DFT results

PET-OMat-S (machine-learned potential) run on Zn₂VGe₂ (Imm2, #44) (remark: without LO-TO splitting) finished: top zone-centre optical mode = 271 cm⁻¹
MACE-MPA-0 (machine-learned potential) run on W₄AlC₃ (P6₃/mmc, #194) (remark: without LO-TO splitting) finished: top zone-centre optical mode = 537 cm⁻¹
GGA-PBE run on cubic diamond (carbon), +1.5% uniaxial strain along [001] (remark: without LO-TO splitting) finished: top zone-centre optical mode = 1279 cm⁻¹ [experiment: unstrained C (diamond, Fd-3m): highest zone-centre phonon 1332 cm⁻¹ (single crystal, T2g, Raman)]
MACE-MPA-0 (machine-learned potential) run on SrPbZr₂O₆ (I-42m, #121) (remark: without LO-TO splitting) finished: top zone-centre optical mode = 758 cm⁻¹
SevenNet-0 (machine-learned potential) run on ZrVNiSi₂ (I-4m2, #119) (remark: without LO-TO splitting) finished: top zone-centre optical mode = 477 cm⁻¹
PET-MAD-S 1.6 (machine-learned potential) run on VSiC₂ (P3m1, #156) (remark: without LO-TO splitting) finished: top zone-centre optical mode = 822 cm⁻¹
MACE-MPA-0 (machine-learned potential) run on Th₂BiO₂I (P4mm, #99) (remark: without LO-TO splitting) finished: top zone-centre optical mode = 326 cm⁻¹
PET-MAD-S 1.6 (machine-learned potential) run on KNaAgI₃ (Pmm2, #25) (remark: without LO-TO splitting) finished: top zone-centre optical mode = 195 cm⁻¹
rVV10 run on zincblende magnesium sulfide (remark: without LO-TO splitting) finished: top zone-centre optical mode = 327 cm⁻¹ [experiment: MgS (Fm-3m): highest zone-centre phonon 240 cm⁻¹ (infrared spectroscopy)]
PET-MAD-S 1.6 (machine-learned potential) run on lithium bismuthate (P2₁/c, #14), on the lattice of LiNbO3 (remark: without LO-TO splitting) finished: top zone-centre optical mode = 770 cm⁻¹
GGA-PBEsol run on TaW₂CN₂ (P-6m2, #187) (remark: without LO-TO splitting) finished: top zone-centre optical mode = 702 cm⁻¹
revPBE+D3(BJ) run on 1T-tin diselenide (P-3m1, #164), +3% uniaxial strain along [1-100] (remark: without LO-TO splitting) finished: top zone-centre optical mode = 234 cm⁻¹